Calculations on Bi2InSb3Te9 in P3m1, No. 156 with HSE06+D3(BJ) yield a calculated width of the largest electronic gap close to E_F of 0.434 eV and a calculated ε(lowest unoccupied) − ε(highest occupied) of 0.434 eV.
With DFT-HSE06, we obtain for C_O (next to 1 Sn) in K2NiF4-type Ba2O4Sn (C doping level: 5%) a calculated width of the largest electronic gap close to E_F of 2.540 eV, a calculated ε(lowest unoccupied) − ε(highest occupied) of 2.540 eV, a M_tot per cell of 2 Bohr magnetons and a highest spin moment of any atom of 1.194 Bohr magnetons.
Calculations on LaVO4 in I41/a with B3LYP yield a calculated width of the largest electronic gap close to E_F of 4.990 eV and a calculated ε(lowest unoccupied) − ε(highest occupied) of 4.990 eV. Experimentally, LaVO4 (monoclinic monazite, P21/c) has a band gap of 3.5 eV (powder).
With GW (G0W0@r2SCAN), we obtain for Nb substituting for Zr in Tl2ZrBr6 in R-3 (1 in 4) a calculated width of the largest electronic gap close to E_F of 1.776 eV and a calculated ε(lowest unoccupied) − ε(highest occupied) of 1.480 eV.
Calculations on He_i⁰ in LuS3Y in Cmcm, No. 63 (30-site supercell) with DFT-HSE06 yield a calculated width of the largest electronic gap close to E_F of 1.589 eV and a calculated ε(lowest unoccupied) − ε(highest occupied) of 1.589 eV.
Calculations on Ga5Al2P4Sb3 in Cm with B1WC yield a calculated width of the largest electronic gap close to E_F of 0.371 eV and a calculated ε(lowest unoccupied) − ε(highest occupied) of 0.371 eV.
Calculations on Lu_Ta in baddeleyite-type NOTa (Lu doping level: 25%) with RS-DDH (remark: doubtful: the moment doesn't fit the electron count, so bands are partly filled on this k-mesh) yield a calculated width of the largest electronic gap close to E_F of 0.800 eV, a calculated ε(lowest unoccupied) − ε(highest occupied) of 0.000 eV, a M_tot per cell of 0.667 Bohr magnetons and a highest spin moment of any atom of 0.286 Bohr magnetons. In experiments on undoped NOTa (P21/c), the band gap is 2.4 eV.
With DFT-HSE06, we obtain for Al2S4Sr in Cccm, No. 66 a calculated width of the largest electronic gap close to E_F of 5.015 eV and a calculated ε(lowest unoccupied) − ε(highest occupied) of 5.015 eV.